Computed values

compound & space group & system & method & remark & result & experimental value \\
\hline
BiSbTe3 & - & sheet, +1.6% biaxial strain in its plane & PET-OMAD-S (machine-learned potential) & - & elastic strain energy 2.854 meV atom⁻¹; mean normal membrane stress (tension positive) 0.881 N/m & - \\
NbSi$_3$CGe$_3$ & R3m & - & PET-OMat-S (machine-learned potential) & - & ΔH$_f$ 0.33 eV per atom & - \\
HfZrO4 & P21/c & +1.5% biaxial strain in the (001) plane & CHGNet 0.3.0 (machine-learned potential) & - & elastic strain energy 5.213 meV atom⁻¹; mean in-plane stress σ$_∥$ (positive = tensile) 4.191 GPa & - \\
Ba$_2$BiSbS$_6$ & C2/m & +4.5% uniaxial strain along [100] & GGA-PBE & - & volume 28.0 Å^3/atom & - \\
InLiO & P4/mmm & +0.5% biaxial strain in the (001) plane & r²SCAN & without LO-TO splitting & ω$_{max}$(Γ) 379 cm^-1 & - \\
ordered ZnTe$_{0.75}$S$_{0.25}$ & P$\bar{4}$3m & -0.8% biaxial strain in the (001) plane & HSE06@PBE & - & theoretical minimum direct band gap 1.953 eV & - \\
alpha-cristobalite GaPO$_4$ & - & -0.8% uniaxial strain along [010] & B3LYP & - & theoretical minimum direct band gap 6.763 eV & unstrained GaPO4 (P3121): band gap 7.1 eV \\
Pd5Ni3 & Cmm2 & - & PET-OMat-S (machine-learned potential) & - & volume 13.8 Å^3/atom & - \\
ZrNbN$_2$ & P4/mmm & +2% uniaxial strain along [001] & rev-vdW-DF2 & - & theoretical bandgap 0.00 eV & - \\
Ti$_4$Al$_2$CN & P$\bar{3}$m1 & on the lattice of Zr4Al2CN & GGA-PBE & - & density of states N(E) averaged over approximately E$_F$ ± 0.2 eV 0.481 states/eV per atom & - \\
ZnSiO$_3$ & R32 & -2% uniaxial strain along [0001] & HSE06@PBE & - & theoretical bandgap 5.34 eV & - \\
ordered W$_{0.5}$Mo$_{0.5}$S$_2$ & - & 2D sheet, +4% biaxial strain in its plane & LDA & - & theoretical minimum direct band gap 1.455 eV & - \\